1. MgCr2SnO6 (R3, no. 146): hybrid DFT (HSE06) calculated bandgap energy 4.26 eV
2. CuAl2-type In2Cu (I4/mcm, no. 140): DFT (PBEsol) cell volume per atom 19.1 Å^3/atom
3. GeHf3O8 (P2/m, no. 10): DD-PBE0 calculated E_g (direct) 4.672 eV
4. FeSi-type RuSi, uniaxial [001] strain of +3%, laterally clamped: WC (remark: doubtful: the gap is so narrow that the bands may be crossed or inverted) calculated E_g (direct) 0.309 eV; vs experiment: unstrained RuSi (P213): band gap 0.31 eV (activated resistivity)
5. CdZn4STe4 (I-4, no. 82): DFT (r2SCAN) lowest ω_opt(Γ) (< 0 if imaginary) 58.23 cm^-1
6. Li3Au3HF5 (Cm, no. 8): hybrid DFT (HSE06) mean H NN distance 1.546 angstrom, mean F NN distance 1.924 angstrom
7. Sr2Mg3O5 (Immm, no. 71), uniaxial strain ε = -0.8% along [001]: HISS (remark: without LO-TO splitting) highest phonon wavenumber at q = 0 (without LO–TO splitting) 645 cm^-1
8. BaP2 (I4_1/amd, no. 141): PET-MAD-S 1.6 (machine-learned potential) cell volume per atom 25.4 Å^3/atom